Computed values

TaNbO<sub>5</sub> (Pmm2, orthorhombic) was studied in r2SCAN, where its longest distance from Ta to its first shell of neighbours equals 2.198 Å.

Within r²SCAN+rVV10, Pb3Ge2Se5 (R-3m) (at 2 GPa) is found to have a volume of 25.2 Å³/atom.

Within GFN1-xTB (tight binding), Ge5Si3 (P3m1) (+3.6% uniaxial strain along [1-100]) is found to have a volume of 23.8 Å³/atom.

ScBiO3 (Cm) was studied in PBE, where its energy of formation equals -2.23 eV/atom.

Within PET-OMat-S (machine-learned potential), AlGaN<sub>2</sub> (P4/mmm, tetragonal) is found to have an energy of formation of -0.63 eV/atom.

Within r²SCAN+D3(BJ), ZnGa2SiO6 (I4/m) is found to have a hole mass (harmonic mean over directions) of 1.739 m_e.

TlCl (Fm-3m) (+2.25% uniaxial strain along [001], other dimensions held) was studied in PBEsol, where its mean electronic relative permittivity equals 4.115. Experimentally, unstrained TlCl (CsCl type, Pm-3m) has an electronic permittivity of 5.1 (infrared reflectivity oscillator fit).

Within HSE06, cubic strontium hafnium oxide is found to have a theoretical smallest direct gap of 5.676 eV. When SrHfO3 (Pnma) is measured, the band gap is 6.1 eV (film, spectroscopic ellipsometry).

Within LAK, a sheet of MoSSe (isotropic in-plane strain of +3%) is found to have a theoretical band gap of 1.06 eV.

AgAu<sub>2</sub>Sn (R3m, rhombohedral) was studied in r²SCAN+D3(BJ), where its density of states within about 0.2 eV of the Fermi level equals 0.239 states/eV per atom.

MgLuIn3Tl3 (P-4m2) was studied in PW91, where its density of states within about 0.2 eV of the Fermi level equals 0.515 states/eV per atom.

Within PBE, orthorhombic tridymite (SiO2) (C2221) is found to have a volume of 15.7 Å³/atom. As measured, it has a volume of 15.08 Å³/atom (diffraction).

Ru<sub>3</sub>PtNi<sub>8</sub> (C2/m, monoclinic) was studied in MACE-MPA-0 (machine-learned potential), where its bulk modulus equals 231 GPa.

VF2Cl (P4/mmm) was studied in PBE, where its density of states within about 0.2 eV of the Fermi level equals 0.856 states/eV per atom, its mean Fermi velocity equals 1.660 10⁵ m/s, its spin polarisation near the Fermi level equals 100 % and its largest spin moment on one atom equals 1.805 μB.

Ge<sub>2</sub>Si (P3m1, trigonal) (uniaxially strained by -1.5% along [11-20]) was studied in PBEsol, where its volume equals 21.7 Å³/atom.

Within PET-OMat-S (machine-learned potential), Zn<sub>6</sub>GaBi (R-3m, rhombohedral) is found to have an elastic constant C11 of 64.40 GPa, an elastic constant C12 of 45.07 GPa, an elastic constant C13 of 42.22 GPa, an elastic constant C33 of 51.80 GPa and an elastic constant C44 of -4.89 GPa.

rutile germanium(IV) oxide (P4<sub>2</sub>/mnm, tetragonal) was studied in GW (G₀W₀@PBE), where its theoretical smallest direct gap equals 3.311 eV. In experiments on it, the band gap is 4.68 eV (rutile, 10 K, optical absorption).

Within rVV10, graphite (carbon) (P6<sub>3</sub>/mmc, hexagonal) is found to have a bulk modulus of 156 GPa. Measurements on C (P63/mmc) find a bulk modulus of 34 GPa (graphite).

WSTe (R3m, rhombohedral) was studied in GW (G₀W₀@PBE), where its theoretical band gap equals 0.76 eV.

Within PBEsol, FeCoNi2 (Pmma) (-1.6% biaxial strain in the (001) plane) is found to have a longest distance from Co to its first shell of neighbours of 2.498 Å and a strain normal to the (001) plane of 1.223 %.

A sheet of plumbous oxide was studied in r2SCAN, where its ionization energy equals 4.79 eV.

2H-WS2 (P63/mmc) was studied in GFN1-xTB (tight binding), where its volume equals 17.1 Å³/atom. As measured, it has a volume of 17.68 Å³/atom (diffraction).

Within PBE, Pb<sub>4</sub>Zn<sub>2</sub>SeTe<sub>5</sub> (Pm, monoclinic) ((010)-plane biaxial strain: -2.4%, cell clamped out of plane) is found to have a mean distance to the nearest neighbour of 2.834 Å, a shortest distance from Zn to its first shell of neighbours of 2.589 Å and a longest distance from Zn to its first shell of neighbours of 2.719 Å.

In3P2As (Cc) was studied in GFN1-xTB (tight binding), where its lowest optical phonon at the zone centre (negative if imaginary) equals 34.14 cm⁻¹.